According to GFN1-xTB (tight binding), monoclinic Si9C (space group Cm) has a θD^el of 595.6 K.

According to DFT (LDA), rhombohedral Zr3Ge3N8 (space group R3) ((0001) biaxial strain, ε = -1%) has a calculated smallest direct gap of 2.361 eV.

At the DFT-PBEsol level, rhombohedral CoPd (space group R-3m) (P = 3 GPa) shows a net magnetic moment μ of 1.1 μ_B/atom. Experiment gives CoPd (alloy, Fm-3m) at ambient pressure a saturation moment per atom of 1.165 μB (magnetic induction).

According to DFT-PBE, LiBiHf2O6 (space group I-42m) (at 8 GPa) has an electron effective mass m* of 0.43 m0.

According to PET-OMat-S (machine-learned potential), orthorhombic Ta2TiVC4 (space group Pmmm) has an atomic volume of 11 Å^3/atom.

At the PBE+U level, monoclinic Ba3Co2Ge4O14 (space group C2) shows an E_form of -2.3 eV/atom.

According to DFT-PBEsol, Hf3ZrO8 (space group P-4m2) (+1.5% biaxial strain in the (100) plane) has an atomic volume of 11 Å^3/atom.

According to MACE-MPA-0 (machine-learned potential), cubic MoRu3 (space group Pm-3m) has an aggregate compressional wave velocity VP of 6.700 km/s, a polycrystalline transverse sound velocity of 3.824 km/s and a θD^el of 519.2 K.

According to DFT (LDA), orthorhombic SI (space group Aea2) (constrained to the SBr lattice) has a calculated band gap of 0.7 eV.

At the DFT-PBEsol level, tetragonal KLiH2S2 (space group P-4m2) (P = 16 GPa) shows an atomic volume of 13 Å^3/atom.

At the PET-OMAD-S (machine-learned potential) level, TiSSe (space group P-3m1) (remark: doubtful: it includes the strain energy of another functional's geometry) shows an energy difference ΔE with respect to the P-6m2 arrangement having 0% dissimilar-atom pairs of 0.691 meV/atom.

At the DFT-PBE level, monoclinic ordered Ge0.5Si0.5O2 (space group C2) (C2-ordered, unlike-pair fraction 12%) shows a lattice parameter a of 5.113 Å, a b of 8.944 Å, a lattice parameter c of 17.14 Å and a β angle of the conventional unit cell of 90.90 °.